crystal, symmetry, system, functional, volume [Å³/atom], experiment
zinc-blende TaN, F-43m, -, PBEsol, 13.1, TaN (P6/mmm): volume 11.31 Å³/atom (diffraction)
VCo₂Pb, "Fm3̄m, #225", -, PBE, 14.4, -
MgGeN₂, "R3m, #160", (0001) in-plane biaxial strain of +1.6%, PBEsol, 12.3, -
YMn2Al3, P6/mmm, -, LDA, 16.0, -
WNiAl3, I4mm, at 2.5 GPa, rev-vdW-DF2, 13.8, -
Sm2Mn10Ir, I4/mmm, -, PBE, 16.1, -
In₂LiGe, "F4̄3m, #216", -, MS2, 21.2, -
rock-salt ZrC, -, -, SevenNet-l3i5 (machine-learned potential), 13.2, "volume 12.98 Å³/atom (298 K, diffraction)"